{"formula": "In7GaAs4Bi4", "sg": "Pm, monoclinic", "xc": "PET-OMat-S (machine-learned potential)", "V/N [Å^3/atom]": 34}
{"formula": "CsCl-type PbTe", "xc": "r²SCAN", "V/N [Å^3/atom]": 32, "measured": "PbTe (Fm-3m): volume = 33.73 Å³/atom (diffraction)"}
{"formula": "Al3Cu4", "sg": "I4/mmm", "xc": "GGA-PBEsol", "V/N [Å^3/atom]": 13}
{"formula": "Ag2GeSSe2", "sg": "Cmc21, orthorhombic", "xc": "PET-OMAD-S (machine-learned potential)", "V/N [Å^3/atom]": 24}
{"formula": "Ti5Mg3", "sg": "Cmmm", "xc": "PET-OMAD-S (machine-learned potential)", "V/N [Å^3/atom]": 18}
{"formula": "cubic perovskite BaPbO3", "xc": "r²SCAN", "V/N [Å^3/atom]": 16, "measured": "BaPbO3 (C2/m): volume = 15.47 Å³/atom (diffraction)"}
{"formula": "Mo6NiGa", "sg": "Pm-3, cubic", "xc": "SevenNet-0 (machine-learned potential)", "V/N [Å^3/atom]": 15}
{"formula": "HfAu5Zn4", "sg": "P4/mmm, tetragonal", "case": "(001) in-plane biaxial strain of +2%", "xc": "MACE-MPA-0 (machine-learned potential)", "V/N [Å^3/atom]": 17}
{"formula": "BaSrLaRuO6", "sg": "F-43m", "xc": "MACE-MPA-0 (machine-learned potential)", "remark": "not the ground state", "V/N [Å^3/atom]": 16}
{"formula": "MgCu5S5Se", "sg": "P3m1, trigonal", "case": "(0001) in-plane biaxial strain of +0.75%", "xc": "GGA-PBEsol", "V/N [Å^3/atom]": 18}
{"formula": "Ta5NbC3", "sg": "P31m", "xc": "PET-OMAD-S (machine-learned potential)", "V/N [Å^3/atom]": 14}
{"formula": "ScV2In4", "sg": "I4/mmm, tetragonal", "case": "P = 8 GPa", "xc": "GGA-PBEsol", "V/N [Å^3/atom]": 18}